crystal  space group  system  functional  remark  result  observed
BaBiO2I  Cmcm, no. 63  -  PBEsol  -  volume 24 Å³ per atom  volume = 24.69 Å³/atom (diffraction)
Mo3WS8  Imm2, no. 44  -  PET-OMAD-S+D3(BJ) (machine-learned potential)  without LO-TO splitting  top optical phonon 469 cm⁻¹  -
Ge4S2SeTe  Pm  +2% biaxial strain in the (001) plane  GW (G0W0 from PBEsol)  -  calculated band gap 1.0 eV  -
LiInSe2  P-4m2, no. 115  -  LDA  -  lowest optical phonon at the zone centre (negative if imaginary) 56.65 cm⁻¹  -
Pd4SiGe3  Pm, no. 6  under an applied pressure of 10 GPa  LDA  -  density of states within about 0.2 eV of the Fermi level 0.230 states/eV per atom  -
Co2WCrO8  P2, no. 3  -  PBE  -  largest spin moment on one atom 1.841 μB  -
NaSb  Fd-3m  -  PBE  -  volume 28 Å³ per atom  NaSb (P21/c): volume = 29.80 Å³/atom (diffraction)
TiPt2Se6  P-3m1, no. 164  -1.2% [1-100] uniaxial strain  PBE+D3(BJ)  -  mean transverse strain 0.417 %  -
Ti2SiGe  Pmma  +2% biaxial strain in the (010) plane  SCAN  doubtful  energy relative to the unstrained cell 7.601 meV/atom  -
CaZrSb2  R-3m  -  MACE-MPA-0 (machine-learned potential)  -  shear modulus (Hill average) 31.57 GPa; Young's modulus (Hill average) 78.46 GPa; elastic constant C11 90.84 GPa; elastic constant C12 20.13 GPa; elastic constant C13 38.75 GPa; elastic constant C33 80.72 GPa  -
beta-NiZn  Pm-3m  -  PBEsol  -  density of states within about 0.2 eV of the Fermi level 0.574 states/eV per atom; energy relative to the P4/mmm structure 16.37 meV/atom  -
Tl14Fe2O9  P3, no. 143  -  PBE+U  -  volume 24 Å³ per atom  -
Zn2Mn3O5  I4/mmm, no. 139  -  MACE-MPA-0 (machine-learned potential)  -  elastic constant C44 68.60 GPa  -
LiMgPtSn  F-43m  -  PBEsol  -  density of states within about 0.2 eV of the Fermi level 0.269 states/eV per atom  -
YF3  R-3c, no. 167  -  PBEsol  doubtful  lowest optical phonon at the zone centre (negative if imaginary) 18.32 cm⁻¹  -
NaTlSb2S4  C2/m  -  PBE+D3  -  volume 25 Å³ per atom  -